Calculated properties

DFT (r2SCAN) predicts that Sr4TiRuO8 in Cmmm has a volume of 13.7 Å³/atom. r²SCAN+rVV10 gives trigonal HfSeS in P3m1, no. 156 a volume of 23.8 Å³/atom. DFT (r2SCAN) predicts that orthorhombic Sc2ZrN3 in Immm, no. 71 has a volume of 11.6 Å³/atom. DFT (r2SCAN) predicts that hexagonal Ca2Ni12P7 in P-6, no. 174 has a volume of 12.2 Å³/atom. DFT (r2SCAN) predicts that Ba2InAlO5 in P63/mmc has a volume of 16.3 Å³/atom. In experiments on it, the volume is 15.78 Å³/atom (diffraction). DFT (r2SCAN) predicts that rhombohedral ScIn3S6 in R3, no. 146 has a volume of 22.1 Å³/atom. r²SCAN+U+rVV10 gives tetragonal Rb2MnBr4 in I4/mmm, no. 139 a volume of 33.9 Å³/atom. r²SCAN+rVV10 predicts that monoclinic As2S5 in C2/c, no. 15 has a volume of 25.2 Å³/atom. r²SCAN+rVV10 gives thiogallate-type CdAl2Se4 a volume of 25.5 Å³/atom. Experimentally, it has a volume of 25.20 Å³/atom (diffraction). r²SCAN+rVV10 predicts that rhombohedral Ba3LaYS6 in R-3c, no. 167 has a volume of 28.3 Å³/atom. DFT (r2SCAN) predicts that half-Heusler LiZnAs has a volume of 17.2 Å³/atom. r²SCAN+rVV10 gives monoclinic Sc2GeTe4 in C2/m, no. 12 a volume of 29.5 Å³/atom. DFT (r2SCAN) gives monoclinic CaNiOTe in P21/m, no. 11 a volume of 18.5 Å³/atom. r²SCAN+rVV10 gives tetragonal Ba6Zn6ZrS14 in I4/mcm, no. 140 a volume of 24.2 Å³/atom. r²SCAN+U gives Sr3MnTi2O9 in P-3m1 a volume of 11.6 Å³/atom. DFT (r2SCAN) predicts that orthorhombic BaAg2TiS4 in I222, no. 23 has a volume of 24.2 Å³/atom. DFT (r2SCAN) gives CaFe2P2 in I4/mmm a volume of 16.0 Å³/atom. When it is measured, the volume is 14.84 Å³/atom (diffraction). DFT (r2SCAN) gives tetragonal Mg6CdZnO8 in P4/mmm, no. 123 a volume of 10.0 Å³/atom. DFT (r2SCAN) predicts that monoclinic Li2Sn(OH)6 in P21/c, no. 14 has a volume of 8.5 Å³/atom. DFT (r2SCAN) gives tetragonal TiPdPtAu in I-4m2, no. 119 a volume of 15.5 Å³/atom. r²SCAN+rVV10 gives rhombohedral CsGeCl3 in R3m, no. 160 a volume of 30.8 Å³/atom. DFT (r2SCAN) predicts that Ca3UO6 in R-3 has a volume of 15.2 Å³/atom. In experiments on Ca3UO6 (P21), the volume is 14.16 Å³/atom (diffraction). DFT (r2SCAN) predicts that cubic LiZnN in F-43m, no. 216 has a volume of 9.6 Å³/atom. When it is measured, the volume is 9.67 Å³/atom (diffraction). r²SCAN+rVV10 gives monoclinic AgSe2O5 in C2/c, no. 15 a volume of 14.9 Å³/atom.